[HSE06 hybrid DFT] ZrS2 (I-42d): computed band gap = 2.8 eV; vs measured: ZrS2 (P-3m1): band gap 1.68 eV (n-type)
[HSE06 hybrid DFT] Nb4CrCN4 (R3m, rhombohedral): computed band gap = 0.0 eV
[DFT (PBEsol)] LaYSc2O6 (P-3m1, trigonal), (0001) plane strained biaxially by -1.5%: computed band gap = 3.2 eV
[r2SCAN meta-GGA] CuTa (Pm-3m, cubic): computed band gap = 0.0 eV
[DFT-LDA] Ga2AlN3 (P3m1, trigonal), (10-10) plane strained biaxially by +2.4%: computed band gap = 1.9 eV; vs measured: Ga2AlN3 (alloy, P63mc): band gap 4.09 eV (film, photoluminescence peak)
[HSE06 hybrid DFT] Sn2SeTe (Pmn21, orthorhombic), fixed Ge2SeTe cell: computed band gap = 0.0 eV
[DFT-LDA] Ni3Ag3Al2 (Pmm2, orthorhombic), (001) plane strained biaxially by +1%: computed band gap = 0.0 eV
[r²SCAN+D4] InGaPAs (P3m1, trigonal), (11-20) plane strained biaxially by +0.5%: computed band gap = 0.7 eV
[GW (G0W0 from PBE)] ScAlGa2N4 (Pm, monoclinic), +3.6% [001]/[100] shear strain: computed band gap = 3.8 eV
[DFT (PBE)] InGaO3 (R3c, rhombohedral): computed band gap = 1.3 eV; vs measured: InGaO3 (β-Ga2O3 type, C2/m): band gap 3.3 eV (approximate)
[DFT (PBE)] AgIn2 (R3m, rhombohedral), under uniaxial strain of +0.75% in the [11-20] direction: computed band gap = 0.0 eV; vs measured: unstrained AgIn2 (C16, I4/mcm): band gap 0 eV (a metal, no gap)
[DFT (PBE)] Ge3SSeTe (Cm), +2.25% shear strain between [010] and [001]: computed band gap = 0.5 eV